Ag3InGa2Se6 (C2/m) was studied in BEEF-vdW, where its heat of formation equals -0.29 eV per atom.

Within PET-OMat-S (machine-learned potential), TiRuPt2Si5 (P3m1, no. 156) is found to have a heat of formation of -0.54 eV per atom.

Within DFT (PBEsol), CaSnTe2 (P4/mmm, no. 123) is found to have a heat of formation of -0.96 eV per atom.

Nb4Mo3Ru2 (P-3m1, no. 164) was studied in HSE06 hybrid DFT (remark: doubtful: it includes the strain energy of another functional's geometry), where its heat of formation equals -0.25 eV per atom.

Ca2CuF8 (C2/m, no. 12) was studied in DFT (PBEsol), where its heat of formation equals -2.59 eV per atom.

Within DFT (PBEsol), PbB2HfO6 (R-3, no. 148) is found to have a heat of formation of -2.62 eV per atom.

Ta2WTiSe8 (P-6m2) was studied in vdW-DF3-opt1 (remark: doubtful: it includes the strain energy of another functional's geometry), where its heat of formation equals -0.80 eV per atom.

Within DFT-LDA, B2 ScRh (Pm-3m) is found to have a heat of formation of -1.03 eV per atom. As measured, it has a formation enthalpy of -189 kJ/mol.

CoNiCuAl2 (P3m1, no. 156) was studied in PET-OMat-S (machine-learned potential), where its heat of formation equals -0.27 eV per atom.

Li3CuCl6 (R3, no. 146) was studied in HSE06 hybrid DFT, where its heat of formation equals -1.24 eV per atom.

CaIn2Te4 (I422) was studied in MS-B86bl, where its heat of formation equals -0.67 eV per atom.

Within MS1, Zr5Au3 (P4/mmm) (remark: doubtful: it includes the strain energy of another functional's geometry) is found to have a heat of formation of -0.55 eV per atom.

Within r2SCAN meta-GGA, Y8C2BiP3 (Amm2) is found to have a heat of formation of -0.94 eV per atom.

Ba2Mg4PbSn3 (P-4m2, no. 115) was studied in MS2, where its heat of formation equals -0.51 eV per atom.

Within RPA@r²SCAN, AuGeSb (F-43m, no. 216) is found to have a heat of formation of 0.21 eV per atom.

Within PET-OMAD-S (machine-learned potential), CaCdZnSe3 (Imm2) is found to have a heat of formation of -0.95 eV per atom.

C4H6 (C2/m) was studied in r²SCAN+rVV10 (remark: doubtful: it includes the strain energy of another functional's geometry), where its heat of formation equals 0.03 eV per atom.

Within r2SCAN meta-GGA, HfCr3C2N2 (R-3m, no. 166) (remark: not the ground state; doubtful) is found to have a heat of formation of -0.55 eV per atom.

ZrPtS4 (P-1, no. 2) was studied in rVV10, where its heat of formation equals -1.03 eV per atom.

Within PET-OMat-S (machine-learned potential), Cu3Co4Ni5 (Pmm2) is found to have a heat of formation of 0.09 eV per atom.

Ti3Ru5Al2 (P4/mmm, no. 123) was studied in DFT (PBEsol), where its heat of formation equals -0.74 eV per atom.

C6H2B2F2Se4 (P-1) was studied in rVV10, where its heat of formation equals -0.39 eV per atom.

Within SevenNet-0+D3(BJ) (machine-learned potential), Zn2Al2SiGeO8F2 (C2, no. 5) is found to have a heat of formation of -2.44 eV per atom.

ScAuSnS4 (Imma, no. 74) was studied in r²SCAN+D3(BJ)-ATM, where its heat of formation equals -1.03 eV per atom.